Mn2C (Pnnm) (+0.8% uniaxial strain along [010]) was studied in MACE-MPA-0 (machine-learned potential), where its elastic strain energy equals 0.370 meV atom⁻¹ and its uniaxial stress σ (positive in tension) equals 1.561 GPa.

Within HSE06, orthorhombic KTlAu2I4 (#23) (-3.6% equibiaxial strain in (010)) is found to have an average volume per atom of 40 Å3/atom.

Within PBEsol, orthorhombic Co2Pt7 (#69) is found to have an a-axis lattice constant of 3.827 Å, a b-axis lattice constant of 11.54 Å, a unit-cell edge length c of 11.56 Å, a crystal density of 19.30 g/cm^3 and an average nearest-neighbor distance ⟨dNN⟩ of 2.626 Å.

Within r2SCAN-L, monoclinic WV2MoSe8 (#8) (-2.4% equibiaxial strain in (100)) is found to have a density of states N(E) averaged over approximately EF ± 0.4 eV of 0.421 states/eV per atom.

Rh2Cu3 (R-3m) was studied in HSEsol, where its density of states N(E) averaged over approximately EF ± 0.2 eV equals 0.569 states/eV per atom.

orthorhombic perovskite yttrium scandate was studied in LDA, where its calculated lowest direct bandgap equals 4.387 eV.

tetragonal TiFe2Al (#123) was studied in rVV10, where its magnetic moment equals 0.2 μB per atom. Measurements on TiFe2Al (phase not stated) find a saturation moment per atom of 0.0275 μB (4.2 K).

rhombohedral Y2Hf2Ni3 (#166) (using the Y2Hf2Ir3 cell parameters) was studied in r²SCAN, where its density of states N(E) averaged over approximately EF ± 0.2 eV equals 0.621 states/eV per atom.

Within rev-vdW-DF2, 4Hb-tantalum diselenide is found to have an average volume per atom of 22 Å3/atom. When it is measured, the volume is 21.75 Å³/atom (diffraction).

triclinic C9H6AuClN3PS3 (#2) (pressure: 4 GPa) was studied in rVV10, where its average volume per atom equals 12 Å3/atom. In experiments on C9H6AuClN3PS3 (P-1) at ambient pressure, the volume is 14.09 Å³/atom (100 K, diffraction).

Within PBEsol, tetragonal RhAu3Cu4 (#139) is found to have an average volume per atom of 14 Å3/atom.

Au2Cu (Cmmm) was studied in r²SCAN, where its crystal density equals 16.16 g/cm^3, its average nearest-neighbor distance ⟨dNN⟩ equals 2.745 Å, its a-axis lattice constant equals 4.034 Å, its b-axis lattice constant equals 12.01 Å and its unit-cell edge length c equals 3.883 Å.

Within AK13, CsAuSe2 (P4/mbm) is found to have a conduction-band effective mass of 0.88 m_e.

Within PBEsol, hexagonal Na6CrS4 (#186) is found to have a density of states N(E) averaged over approximately EF ± 0.4 eV of 0.348 states/eV per atom, a spin polarization near EF of 99.95 % and a largest local spin magnetic moment μ_spin of 3.304 μB.

Within MACE-MPA-0 (machine-learned potential), Ca2ZrPdO6 (Fm-3m) is found to have an average volume per atom of 13 Å3/atom.

D022 niobium trialuminide was studied in LAK, where its formation enthalpy equals -0.5 eV/atom.